Cu2WS4 (P-42m): calculated and measured properties

Lattice constant c. In the lab it is 5.234 Å (powder, X-ray diffraction) and 5.255 Å (powder XRD). Calculations give 5.065 Å with PBE+D3(BJ).

Lattice constant a. Measurements give 5.424 Å (powder, X-ray diffraction) and 5.415 Å (powder XRD). Calculations give 5.379 Å with PBE+D3(BJ).